Calculated properties

According to r2SCAN meta-GGA, ordered Hf0.5Zr0.5N (P6_3/mmc) has a cell length a of 3.192 Å, a lattice parameter c of 10.77 Å, a crystal density of 10.40 g/cc, an average nearest-neighbor distance of 2.253 Å and a shortest interatomic contact of 2.221 Å.
According to DFT (PBEsol), Cd substituting for Ir in Cs2KIrF6 (Fm-3m) (1 in 4) has a total magnetic moment per cell of 1 μB.
According to DFT (PBEsol), Te substituting for At (site 1 of 4) in CdAt3 (C2) (1 in 24) has an energy of substitution of 1.4 eV.
At the rVV10+SOC level, the (110) surface of CoPt2Ni (P4/mmm) (3.8 Å film) shows a theoretical VBM–CBM gap of 0.0 eV.
According to r2SCAN meta-GGA, In2S3 (Fddd) has a mean atomic volume of 23 Å³/atom. Experiment gives In2S3 (R-3c) a volume of 21.83 Å³/atom (diffraction).
At the DFT (PBEsol) level, Sn6Se2S3 (C2) shows a mean atomic volume of 25 Å³/atom.
At the HISS level, the (010) surface of Ag2Al (Cm) (7.3 Å film) shows a theoretical VBM–CBM gap of 0.0 eV.
At the r2SCAN meta-GGA level, substitutional chlorine on the bromine site (site 2 of 2) in BiInTl2Br6 (R3) (1 in 18) shows a theoretical maximum gap around the Fermi energy of 1.871 eV and a theoretical HOMO-LUMO gap of 1.871 eV.
According to DFT (PBEsol), a sheet of Zr2TiSe6 has a vacuum work function of 5.3 eV.
According to HSE06+D3(BJ), an isolated sheet of ordered InTe0.5Se0.5 (P-3m1) (2 layers) has a theoretical VBM–CBM gap of 1.6 eV.
At the r2SCAN+rVV10 level, In substituting for Rh (site 1 of 2) in NbRh (Pmma) (1 in 12) shows an electronic DOS in a window of about ±0.4 eV centered on the Fermi energy of 0.801 states/eV per atom.
At the r2SCAN+SOC level, the neutral aluminum vacancy in AlAu4ScMg2 (R-3m) (32-atom cell, from the pure elements) (remark: doubtful: it includes the strain energy of another functional's geometry) shows an E_f of 1.4 eV.
According to r2SCAN meta-GGA, substitutional yttrium on the zirconium site in GaNiZr (P-62m) (1 in 9) has an energy of substitution of 0.2 eV.
According to r2SCAN+SOC, the (100) facet of GaZnAg3Mg (P2_1/m) (7.4 Å film) has a theoretical VBM–CBM gap of 0.0 eV.
According to DFT (PBEsol), a neutral native carbon interstitial in NbTa2Hf3C6 (P-1) (24-atom cell) has an electronic DOS in a window of about ±0.4 eV centered on the Fermi energy of 0.253 states/eV per atom.
At the HISS level, Ag substituting for Rh in BaRh2Zn (R-3m) (6.25% Ag) shows an electronic DOS in a window of about ±0.4 eV centered on the Fermi energy of 0.283 states/eV per atom.
At the DFT (PBEsol) level, the (11-20) facet of PtZnLa2O6 (R-3) (8.5 Å film) shows a surface energy σ of 1.2 J/m2.
According to DFT-LDA, NbHf2TiO8 (P1) has an electronic DOS in a window of about ±0.4 eV centered on the Fermi energy of 0.550 states/eV per atom, an electron spin polarization in an energy window around EF of 19.17 % and a largest on-site spin moment of 0.258 μB.
At the DFT (PBEsol) level, the (100) facet of IrLaMgSi2 (I-4m2) (8.2 Å film) shows a theoretical VBM–CBM gap of 0.0 eV.
According to HSE06 hybrid DFT, Ir5V (Cmmm) has a theoretical VBM–CBM gap of 0.0 eV.
At the r2SCAN meta-GGA level, the (010) facet of VNb2Se4 (C2/m) (6.9 Å film) (remark: not the ground state) shows a theoretical VBM–CBM gap of 0.0 eV.
According to DFT (PBEsol), the (100) facet of W2Ti2CN (I-4m2) (4.2 Å film) has a theoretical VBM–CBM gap of 0.0 eV.
According to HSE06 hybrid DFT, a (110) thin film of Cu2Nb (about 10 Å thick ({100} on the underlying cubic axes), with Ru for the outermost Cu) has a theoretical VBM–CBM gap of 0.0 eV.
At the PBEsol+SOC level, β-CrRbCl3 (remark: not the ground state) shows a magnetic moment of 0.8 μB per atom.